Calculated properties

rock-salt NbC (space group Fm-3m, no. 225) (-0.8% (001) biaxial strain) was studied in SevenNet-0 (machine-learned potential) (remark: without LO-TO splitting), where its highest optical phonon frequency at Γ equals 412 cm⁻¹. When unstrained NbC (Fm-3m) is measured, the zone-centre TO phonon is 17 THz (zone-centre optical mode, TO and LO not distinguished).

Within PET-OMat-S (machine-learned potential), rhombohedral Ni2AgAl2 (space group R-3m, no. 166) (remark: without LO-TO splitting) is found to have a highest optical phonon frequency at Γ of 326 cm⁻¹.

Within DFT (PBEsol), β-Sn (space group I41/amd) (remark: without LO-TO splitting) is found to have a highest optical phonon frequency at Γ of 134 cm⁻¹. In experiments on it, the highest zone-centre phonon is 125.1 cm⁻¹ (beta-Sn, body-centred tetragonal, 300 K, Raman scattering).

4H-Ge (+2.25% (0001) biaxial strain, out-of-plane dimension fixed) was studied in Tersoff (force field) (remark: without LO-TO splitting), where its highest optical phonon frequency at Γ equals 317 cm⁻¹. Experimentally, unstrained Ge (diamond, Fd-3m) has a highest zone-centre phonon of 300.6 cm⁻¹ (Raman).

hexagonal WP (space group P-6m2, no. 187) (+3% (0001) biaxial strain) was studied in PET-OMat-S (machine-learned potential) (remark: without LO-TO splitting), where its highest optical phonon frequency at Γ equals 375 cm⁻¹.

tetragonal ordered SnS0.5Se0.5 (space group P4/mmm, no. 123) (uniaxial strain ∥ [100]: +1.6%) was studied in r2SCAN meta-GGA (remark: without LO-TO splitting), where its highest optical phonon frequency at Γ equals 95 cm⁻¹.

rhombohedral InGaPAs (space group R3m, no. 160) (+1.2% (0001) biaxial strain) was studied in GFN1-xTB (tight binding) (remark: without LO-TO splitting), where its highest optical phonon frequency at Γ equals 316 cm⁻¹.

δ-TiH2 was studied in DFT (PBE) (remark: without LO-TO splitting), where its highest optical phonon frequency at Γ equals 1286 cm⁻¹.

hexagonal MgS (space group P63mc, no. 186) was studied in DFT (PBEsol) (remark: without LO-TO splitting), where its highest optical phonon frequency at Γ equals 393 cm⁻¹. As measured, MgS (Fm-3m) has a highest zone-centre phonon of 240 cm⁻¹ (infrared spectroscopy).

Within SevenNet-l3i5 (machine-learned potential), low cristobalite (SiO2) (remark: without LO-TO splitting) is found to have a highest optical phonon frequency at Γ of 1173 cm⁻¹. In the lab, SiO2 (P41212) shows a highest zone-centre phonon of 1196 cm⁻¹ (powder, infrared spectroscopy).

Within PBE+D3(BJ), a sheet of Al4TeSe2S (remark: without LO-TO splitting) is found to have a highest optical phonon frequency at Γ of 464 cm⁻¹.

hexagonal ordered Zr0.5Ti0.5N (space group P-6m2, no. 187) (-1.5% (0001) biaxial strain) was studied in DFT-LDA (remark: without LO-TO splitting), where its highest optical phonon frequency at Γ equals 706 cm⁻¹.

orthorhombic ordered W5Ge0.5Si2.5 (space group Fmm2, no. 42) was studied in PET-MAD-S 1.6 (machine-learned potential) (remark: without LO-TO splitting), where its highest optical phonon frequency at Γ equals 464 cm⁻¹.

rhombohedral ordered KCl0.75Br0.25 (space group R-3m, no. 166) (+3% (0001) biaxial strain) was studied in DFT (PBEsol) (remark: without LO-TO splitting), where its highest optical phonon frequency at Γ equals 177 cm⁻¹.

tetragonal Hg3SiO5 (space group P4/nmm, no. 129) was studied in MACE-MPA-0 (machine-learned potential) (remark: without LO-TO splitting), where its highest optical phonon frequency at Γ equals 839 cm⁻¹.

cubic MgCdAl4O8 (space group F-43m, no. 216) was studied in DFT (PBEsol) (remark: without LO-TO splitting), where its highest optical phonon frequency at Γ equals 809 cm⁻¹.

Within r2SCAN meta-GGA, rhombohedral Sb (remark: without LO-TO splitting) is found to have a highest optical phonon frequency at Γ of 157 cm⁻¹. In the lab, it shows a highest zone-centre phonon of 150.1 cm⁻¹ (rhombohedral beta-antimony, Raman microscopy).

rhombohedral NaYAsBr (space group R3m, no. 160) (at p = 6 GPa) was studied in PET-OMAD-S (machine-learned potential) (remark: without LO-TO splitting), where its highest optical phonon frequency at Γ equals 231 cm⁻¹.

CaF2-type NiSi2 (uniaxial strain ∥ [001]: -3%) was studied in revPBE (remark: without LO-TO splitting), where its highest optical phonon frequency at Γ equals 350 cm⁻¹.

Within PET-MAD-S 1.6 (machine-learned potential), orthorhombic ordered Ga0.25Al0.75N (space group Pmm2, no. 25) (remark: without LO-TO splitting) is found to have a highest optical phonon frequency at Γ of 761 cm⁻¹.

Within DFT (PBEsol), hexagonal ordered Sn0.5Si0.5C (space group P63mc, no. 186) (remark: without LO-TO splitting) is found to have a highest optical phonon frequency at Γ of 877 cm⁻¹.

Within DFT (PBE), hcp Pd (remark: without LO-TO splitting) is found to have a highest optical phonon frequency at Γ of 206 cm⁻¹.

Within PET-OMat-S (machine-learned potential), tetragonal SiNbTa2O8 (space group P-4m2, no. 115) (remark: without LO-TO splitting) is found to have a highest optical phonon frequency at Γ of 672 cm⁻¹.

Within DFT (PBEsol), trigonal Cd3S2Se (space group P3m1, no. 156) (remark: without LO-TO splitting) is found to have a highest optical phonon frequency at Γ of 291 cm⁻¹.

Within DFT (PBE), layered hexagonal AlN (+1.5% (10-10) biaxial strain) (remark: without LO-TO splitting) is found to have a highest optical phonon frequency at Γ of 674 cm⁻¹. In the lab, AlN (F-43m) shows a highest zone-centre phonon of 646 cm⁻¹ (film, infrared spectroscopic ellipsometry).

Within DFT (PBE), trigonal ordered Hg0.5Zn0.5Se (space group P3m1, no. 156) (remark: without LO-TO splitting) is found to have a highest optical phonon frequency at Γ of 193 cm⁻¹.

trigonal ordered Ga0.5Al0.5As (space group P3m1, no. 156) (-1% (0001) biaxial strain) was studied in DFT (PBEsol) (remark: without LO-TO splitting), where its highest optical phonon frequency at Γ equals 361 cm⁻¹.

monoclinic HfNbSi2O8 (space group P2, no. 3) was studied in SevenNet-l3i5 (machine-learned potential) (remark: without LO-TO splitting), where its highest optical phonon frequency at Γ equals 843 cm⁻¹.

Sr3HfMoO7 (space group I4mm) was studied in MACE-MPA-0 (machine-learned potential) (remark: without LO-TO splitting), where its highest optical phonon frequency at Γ equals 637 cm⁻¹.

trigonal Ge7C (space group P3m1, no. 156) was studied in GFN1-xTB (tight binding) (remark: without LO-TO splitting), where its highest optical phonon frequency at Γ equals 525 cm⁻¹.

rhombohedral Sb2Se3 (space group R-3m, no. 166) was studied in PET-OMat-S+D3(BJ) (machine-learned potential) (remark: without LO-TO splitting), where its highest optical phonon frequency at Γ equals 208 cm⁻¹. As measured, Sb2Se3 (orthorhombic Pbnm, Pnma) has a highest zone-centre phonon of 213.3 cm⁻¹ (single crystal, Raman spectroscopy).

orthorhombic CsPbIClBr (space group Pmmm, no. 47) was studied in DFT (PBEsol) (remark: without LO-TO splitting), where its highest optical phonon frequency at Γ equals 118 cm⁻¹.